La2CoMnO6 (P21/c): calculated and measured properties

Highest zone-center phonon (calculated without LO-TO splitting): calculated: r2SCAN+U 629 cm⁻¹ | experiment: 646 cm⁻¹ (polycrystal, 300 K, Raman); 642 cm⁻¹ (polycrystal, 295 K, Raman)
Static dielectric constant: calculated: r2SCAN+U and PBEsol+U 25.4 | experiment: 15.84 (monoclinic ordered double perovskite, ceramic, 300 K, infrared reflectivity fit)
Net moment: calculated: r²SCAN 0.6 μB/atom; PBEsol 0.599 μB/atom; r2SCAN+U 0.6 μB/atom; PBE+U 0.6 μB/atom; PBE 0.6 μB/atom; HSE06 0.6 μB/atom; SOGGA 0.6 μB/atom | experiment: 0.568 μB (saturation moment per atom, powder, 5 K, vibrating-sample magnetometry at 5 T)